GdLaAg4Sn4 (P4mm) (-1% biaxial strain in the (110) plane) was studied in SevenNet-0 (machine-learned potential), where its atomic volume equals 25 Å3/atom.
Within rev-vdW-DF2, the Ta-Mo compound TaMo (#166) ((0001) plane strained biaxially by +1.5%) is found to have an atomic volume of 17 Å3/atom.
tin germanide (SnGe) (#216) was studied in LDA, where its atomic volume equals 28 Å3/atom.
Ti3PtGe4 (Pm) was studied in PET-OMAD-S (machine-learned potential), where its atomic volume equals 16 Å3/atom.
Within PET-OMat-S+D3(BJ) (machine-learned potential), 4H-zinc(II) sulfide (initially P63mc, polymorph 2) is found to have an atomic volume of 19 Å3/atom. Experiment gives it a volume of 19.81 Å³/atom (4-layer polytype, diffraction).
Within r2SCAN+D4, NaBr2F (#123) (at 1 GPa) is found to have an atomic volume of 23 Å3/atom.
Within PBEsol, magnesium zinc oxide (Mg5ZnO6) (#157) (at 15 GPa) is found to have an atomic volume of 10 Å3/atom.
the Ti-Ni-Zn compound TiNiZn2 (#225) was studied in PBEsol, where its atomic volume equals 13 Å3/atom.
Within PBE+D3(BJ), hafnium platinum selenide (HfPtSe4) (#10) is found to have an atomic volume of 22 Å3/atom.
Nb4AsP3 (#9) (Cc chemical order, 50% hetero-pairs) was studied in LDA, where its atomic volume equals 16 Å3/atom.
platinum palladium silicide (PtPdSi2) (#26) was studied in PBE, where its atomic volume equals 15 Å3/atom.
zirconium chromium antimonide (Zr10CrSb5) (#97) (+1% uniaxial strain parallel to [110]) was studied in PET-OMAD-S (machine-learned potential), where its atomic volume equals 21 Å3/atom.
Within PBE, HfVSiGe (#25) ((001) plane strained biaxially by +3.6%) is found to have an atomic volume of 17 Å3/atom.
B2NSb (P-3m1) was studied in rev-vdW-DF2, where its atomic volume equals 13 Å3/atom.
Within PBE, SiSn (#166) is found to have an atomic volume of 28 Å3/atom.
BAl7N8 (#156) was studied in PET-OMat-S (machine-learned potential), where its atomic volume equals 10 Å3/atom.
Within PBE, Sr2ScNbO6 (Pmm2) is found to have an atomic volume of 14 Å3/atom.
matlockite-type BaFI (#129) was studied in PBE, where its atomic volume equals 31 Å3/atom. In experiments on it, the volume is 28.74 Å³/atom (diffraction).
the V-Zn-Al compound VZn2Al (#123) ((100) plane strained biaxially by -2%) was studied in PBEsol, where its atomic volume equals 13 Å3/atom.
Sn2Ge3Te5 (#12) ((001) plane strained biaxially by +1%) was studied in rev-vdW-DF2, where its atomic volume equals 31 Å3/atom.
TiN (titanium mononitride) was studied in PET-MAD-S 1.6 (machine-learned potential), where its atomic volume equals 10 Å3/atom. Measurements on it find a volume of 9.49 Å³/atom (diffraction).
BaSr2Sn3O9 (P4/mmm) was studied in MACE-MPA-0 (machine-learned potential), where its atomic volume equals 14 Å3/atom.
1T-hafnium(IV) selenide (#164) was studied in PBE+D3(BJ), where its atomic volume equals 24 Å3/atom.
Within r2SCAN, Ba2SnPbO6 (Fm-3m) is found to have an atomic volume of 15 Å3/atom.
Within PBE, Hf3GeO8 (P4/mmm) is found to have an atomic volume of 11 Å3/atom.
Sc2InN3 (I4/mmm) was studied in WC, where its atomic volume equals 12 Å3/atom.
Within Tersoff (force field), Ge2Si3 (#8) ((010) plane strained biaxially by -3%) is found to have an atomic volume of 20 Å3/atom.
the Au-Cu-Sn compound AuCu3Sn4 (#10) was studied in SevenNet-0 (machine-learned potential), where its atomic volume equals 20 Å3/atom.
B2 ZrPd (#221) was studied in LDA, where its atomic volume equals 18 Å3/atom.
HgZn3Se2Te2 (P3m1) (+3% biaxial strain in the (0001) plane) was studied in PBEsol+D3(BJ), where its atomic volume equals 28 Å3/atom.
the Ag-Cu-Ni-Sn compound Ag3Cu2NiSn2 (#25) ((001) plane strained biaxially by -0.75%) was studied in r2SCAN, where its atomic volume equals 16 Å3/atom.
B4NAsSb2 (#160) was studied in rev-vdW-DF2, where its atomic volume equals 15 Å3/atom.